{"formula": "CdK4P2", "sg": "R-3m", "xc": "DFT-LDA", "remark": "without LO-TO splitting", "maximum zone-center phonon frequency (no LO-TO splitting) [1/cm]": 356, "measured": "highest zone-centre phonon = 355 cm⁻¹ (powder, far-infrared absorption)"}
{"formula": "rock-salt RbBr", "sg": "Fm-3m", "case": "-1.5% biaxial strain in the (110) plane", "xc": "GGA-PBE", "remark": "without LO-TO splitting", "maximum zone-center phonon frequency (no LO-TO splitting) [1/cm]": 87, "measured": "RbBr (Fm-3m): highest zone-centre phonon = 88 cm⁻¹ (film, far-infrared transmission)"}
{"formula": "Cd3SeTe2", "sg": "P3m1", "xc": "PET-MAD-S 1.6 (machine-learned potential)", "remark": "without LO-TO splitting", "maximum zone-center phonon frequency (no LO-TO splitting) [1/cm]": 175}
{"formula": "Ca2BaSb2", "sg": "P-3m1", "xc": "GGA-PBE", "remark": "without LO-TO splitting", "maximum zone-center phonon frequency (no LO-TO splitting) [1/cm]": 178}
{"formula": "MoNbN2", "sg": "P-6m2", "xc": "PET-OMAD-S (machine-learned potential)", "remark": "without LO-TO splitting", "maximum zone-center phonon frequency (no LO-TO splitting) [1/cm]": 618}
{"formula": "NbNO", "sg": "I41md", "case": "under an applied pressure of 4 GPa", "xc": "GGA-PBE", "remark": "without LO-TO splitting", "maximum zone-center phonon frequency (no LO-TO splitting) [1/cm]": 774}
{"formula": "PbSrO2", "sg": "Pma2", "xc": "MACE-MPA-0 (machine-learned potential)", "remark": "without LO-TO splitting", "maximum zone-center phonon frequency (no LO-TO splitting) [1/cm]": 310}
{"formula": "Sc4AlN5", "sg": "I4/m", "xc": "r²SCAN", "remark": "without LO-TO splitting", "maximum zone-center phonon frequency (no LO-TO splitting) [1/cm]": 610}
{"formula": "Rb3Lu2P3", "sg": "R-3m", "xc": "PET-OMAD-S (machine-learned potential)", "remark": "without LO-TO splitting", "maximum zone-center phonon frequency (no LO-TO splitting) [1/cm]": 371}
{"formula": "InSc2AlN4", "sg": "P-4m2", "case": "+1.5% biaxial strain in the (001) plane", "xc": "GGA-PBEsol", "remark": "without LO-TO splitting", "maximum zone-center phonon frequency (no LO-TO splitting) [1/cm]": 651}
{"formula": "TiO2", "sg": "Fd-3m", "case": "-2.25% biaxial strain in the (110) plane, other dimensions held", "xc": "GGA-PBEsol", "remark": "without LO-TO splitting", "maximum zone-center phonon frequency (no LO-TO splitting) [1/cm]": 1058, "measured": "unstrained TiO2 (rutile, P42/mnm): highest zone-centre phonon = 826 cm⁻¹ (B2g, highest Raman-active mode)"}
{"formula": "CuAsPCl", "sg": "P3m1", "case": "fixed CuSbPCl cell", "xc": "PBE+D3(BJ)", "remark": "without LO-TO splitting", "maximum zone-center phonon frequency (no LO-TO splitting) [1/cm]": 324}
{"formula": "SnGaCo", "sg": "I4mm", "xc": "PET-OMat-S (machine-learned potential)", "remark": "without LO-TO splitting", "maximum zone-center phonon frequency (no LO-TO splitting) [1/cm]": 182}
{"formula": "MoSn2", "sg": "I4/mmm", "xc": "GGA-PBE", "remark": "without LO-TO splitting", "maximum zone-center phonon frequency (no LO-TO splitting) [1/cm]": 201}
{"formula": "thiospinel zinc thiochromite", "xc": "GGA-PBE", "remark": "without LO-TO splitting", "maximum zone-center phonon frequency (no LO-TO splitting) [1/cm]": 366}
{"formula": "AlIn2P2Sb", "sg": "Imm2", "case": "(100)-plane biaxial strain: -0.75%", "xc": "GGA-PBEsol", "remark": "without LO-TO splitting", "maximum zone-center phonon frequency (no LO-TO splitting) [1/cm]": 369}
{"formula": "AuLi2Cl3", "sg": "P-3m1", "xc": "GGA-PBEsol", "remark": "without LO-TO splitting", "maximum zone-center phonon frequency (no LO-TO splitting) [1/cm]": 374}
{"formula": "TiCo2Al", "sg": "P4/mmm", "xc": "SevenNet-0 (machine-learned potential)", "remark": "without LO-TO splitting", "maximum zone-center phonon frequency (no LO-TO splitting) [1/cm]": 322}
{"formula": "SnSSe", "sg": "C2/m", "xc": "PBE+D3(BJ)", "remark": "without LO-TO splitting", "maximum zone-center phonon frequency (no LO-TO splitting) [1/cm]": 301}
{"formula": "SnPb2S3", "sg": "Immm", "case": "+4.5% biaxial strain in the (001) plane, other dimensions held", "xc": "GGA-PBE", "remark": "without LO-TO splitting", "maximum zone-center phonon frequency (no LO-TO splitting) [1/cm]": 182}
{"formula": "AlIn", "sg": "Pm-3m", "xc": "GGA-PBE", "remark": "without LO-TO splitting", "maximum zone-center phonon frequency (no LO-TO splitting) [1/cm]": 150}
{"formula": "WTiO4", "sg": "Pnc2", "xc": "PET-OMAD-S (machine-learned potential)", "remark": "without LO-TO splitting", "maximum zone-center phonon frequency (no LO-TO splitting) [1/cm]": 707}
{"formula": "Be3InPBi2", "sg": "P-6m2", "xc": "MACE-MPA-0 (machine-learned potential)", "remark": "doubtful: it relaxed to a cell whose proportions differ from the given one's by over 8%; without LO-TO splitting", "maximum zone-center phonon frequency (no LO-TO splitting) [1/cm]": 493}
{"formula": "TiHfSr2O6", "sg": "Amm2", "xc": "GGA-PBEsol", "remark": "without LO-TO splitting", "maximum zone-center phonon frequency (no LO-TO splitting) [1/cm]": 782}
{"formula": "GeTaNbO6", "sg": "P42nm", "xc": "PET-OMat-S (machine-learned potential)", "remark": "without LO-TO splitting", "maximum zone-center phonon frequency (no LO-TO splitting) [1/cm]": 824}
{"formula": "In2TeSe", "sg": "R3m", "xc": "PBE+D3(BJ)", "remark": "without LO-TO splitting", "maximum zone-center phonon frequency (no LO-TO splitting) [1/cm]": 208}
{"formula": "SnPbSc2O6", "sg": "P4/mmm", "xc": "SevenNet-l3i5 (machine-learned potential)", "remark": "without LO-TO splitting", "maximum zone-center phonon frequency (no LO-TO splitting) [1/cm]": 685}
{"formula": "SnZr5N6", "sg": "C2/m", "xc": "PET-OMat-S (machine-learned potential)", "remark": "without LO-TO splitting", "maximum zone-center phonon frequency (no LO-TO splitting) [1/cm]": 461}
{"formula": "SiGe", "sg": "I-4m2", "case": "+3% uniaxial deformation along [110]", "xc": "WC", "remark": "without LO-TO splitting", "maximum zone-center phonon frequency (no LO-TO splitting) [1/cm]": 463, "measured": "Si0.5Ge0.5 (diamond-type random alloy, Fd-3m): highest zone-centre phonon = 490 cm⁻¹ (film, 300 K, Raman scattering)"}
{"formula": "Al4TeSeS2", "sg": "P3m1", "case": "(0001)-plane biaxial strain: +1%", "xc": "SevenNet-l3i5+D3(BJ) (machine-learned potential)", "remark": "without LO-TO splitting", "maximum zone-center phonon frequency (no LO-TO splitting) [1/cm]": 515}
{"formula": "BaSrInBiSe6", "sg": "F-43m", "xc": "MACE-MPA-0 (machine-learned potential)", "remark": "without LO-TO splitting", "maximum zone-center phonon frequency (no LO-TO splitting) [1/cm]": 196}
{"formula": "Pt3Cu", "sg": "Pmmm", "xc": "GGA-PBE", "remark": "without LO-TO splitting", "maximum zone-center phonon frequency (no LO-TO splitting) [1/cm]": 191}